Calculated properties

hexagonal C40 TiSi$_2$, dilute Rh solute by r2SCAN => dissolution energy of rhodium -1.37 eV, heat of solution of rhodium at its solubility limit 0.35 eV, lattice volume change per dissolved rhodium atom -4.8 Å³
hafnium copper silicide (Hf$_2$CuSi$_4$) in Cmcm, orthorhombic, (0 1 0) surface plane by PBEsol => work function φ 4.27 eV
K2HgSnS4 in I-42m by the study of doping limits (r2SCAN+rVV10, against HSE06's band edges) => n-type doping limit below the conduction band minimum 0.59 eV
intermetallic Pt$_2$Sn in I4/mmm, tetragonal, (1 1 1) surface plane by r2SCAN => surface energy 1.17 J/m2
apatite-type Ba$_2$La$_3$Si$_3$O$_{12}$F by r2SCAN+U ΔSCF, scaled to measurement => estimated E$_{abs}$ (Ce³⁺, lowest 4f→5d) 3.87 eV
Co$_{21}$B$_6$Sb$_2$ in Fm-3m, cubic by r2SCAN => calculated VBM–CBM gap 0.00 eV
Pr$_3$Si$_2$S$_8$I in C2/c, monoclinic by r2SCAN+rVV10 => formation energy from the elements -1.72 eV per atom
Cd in Fm-3m, (100) surface by r2SCAN+rVV10 => work function φ 4.35 eV [expt.: Cd (A3, P63/mmc): work function 4.1 eV]
intermetallic Nb$_3$Ga$_2$ in P4/mbm, tetragonal by r2SCAN+rVV10 => shear modulus G 110 GPa, modulus of elasticity in tension 275 GPa
intermetallic Rh$_5$Sn in Cmmm, orthorhombic, (1 3 1) surface plane by RPBE => DFT (RPBE) adsorption energy for H* -0.50 eV, RPBE adsorption energy of OH 0.34 eV, E$_{ads}$(H) − E$_{ads}$(OH) (RPBE) -0.83 eV
Ca2GaSbO6 in R-3, (01-12) surface by r2SCAN => surface energy 1.37 J/m2
Cu$_2$CdSiSe$_2$S$_2$ in C2, monoclinic, (1 0 0) surface plane by r2SCAN (remark: on (100), next to Cu and S) => activation barrier E$_a$ for dissociative adsorption of H$_2$(g) calculated with the r2SCAN functional 1.55 eV, H$_2$ dissociated-state energy with the fragments next to each other (r2SCAN meta-GGA) 1.54 eV, r2SCAN transition-state energy for H$_2$ dissociation 1.55 eV
cesium hafnium fluoride (Cs$_2$HfF$_6$) in P-3m1, trigonal by G0W0 with the Bethe-Salpeter equation (from r2SCAN) => calculated optical gap E$_{opt}$ from G_0W_0 plus the Bethe-Salpeter equation 9.33 eV, lowest direct exciton energy (G0W0+BSE) 9.33 eV, calculated exciton binding energy E$_b$ accounted for in the optical band gap 2.51 eV
intermetallic MnFe$_6$Co$_5$ in Cmmm, orthorhombic, dilute Sc solute by r2SCAN => dissolution energy of scandium 0.33 eV, heat of solution of scandium at its solubility limit 0.81 eV, lattice volume change per dissolved scandium atom 7.3 Å³
palladium selenide (Pd$_3$Se$_8$) in R-3, rhombohedral by r2SCAN+rVV10 => compression modulus 65 GPa
Sr7MgTi12O32 in Cm by HSEsol => calculated VBM–CBM gap 4.30 eV
CuGaTeS in Cc by a search for surface states (r2SCAN) (remark: may differ on a face or cut of like energy) => surface band gap (semilocal DFT) 0.92 eV
Nb2Fe3Al in P63/mmc by r2SCAN => calculated VBM–CBM gap 0.00 eV
cesium manganese fluoride (Cs$_2$MnF$_5$) in P4/mmm, tetragonal by r2SCAN+U => magnetic moment 0.00 Bohr magnetons per atom
Ca$_4$Sb$_2$Te in I-42d, tetragonal by r2SCAN => lowest formation energy of an A$_B$ + B$_A$ antisite defect pair 0.10 eV
glaserite-type Rb$_3$NaRu$_2$O$_8$ by r2SCAN => max. atomic moment 0.78 μB, saturation magnetization 0.00 T, energetic preference for ferromagnetism over the lowest-lying alternative ordering -5 meV per magnetic atom
intermetallic HfCu in Cmcm, orthorhombic by r2SCAN => formation energy from the elements -0.13 eV per atom
lutetium scandium nitride (LuScN$_2$) in R-3m, rhombohedral by r2SCAN => volume 12.3 Å³/atom
platinum indium germanide (Pt$_{11}$InGe$_{24}$) in P2/m, monoclinic by r2SCAN => formation energy from the elements -0.27 eV per atom
lanthanum tungsten oxide (La$_6$WO$_{12}$) in R-3, rhombohedral by PBEsol => volume 15.7 Å³/atom
bismuth cadmium oxide (Bi$_4$CdO$_8$) in P-1, triclinic by r2SCAN => formation energy from the elements -1.10 eV per atom
Sr2GaSbO6 in C2/m by r2SCAN+rVV10 => volumetric mass density 6.33 g/cm³, formation energy with respect to competing phases -35 meV per atom, atomisation energy per atom 5.20 eV per atom [expt.: Sr2GaSbO6 (tetragonal, I4/m): density 6.22 g/cm³]
rhombohedral CuFeO$_2$ by r2SCAN => calculated VBM–CBM gap 0.64 eV [expt.: optical gap 1.47 eV (at an unstated temperature)]
CsSmGeS4 in P212121 by r2SCAN (remark: 4f moments left out) => magnetic moment 0.00 Bohr magnetons per atom
sodium zinc fluoride (NaZn$_2$F$_5$) in Cmcm, orthorhombic by r2SCAN+rVV10 => magnetic moment 0.00 Bohr magnetons per atom
3R-MoSe2 in R3m by r2SCAN => magnetic moment 0.00 Bohr magnetons per atom
BaSnTeO$_6$ in P312, trigonal by HSE06 with spin-orbit coupling => ΔE$_g$ (smallest vertical gap minus band gap, HSE06 with SOC) 0.07 eV, decrease in the HSE06 bandgap on including SOC 0.01 eV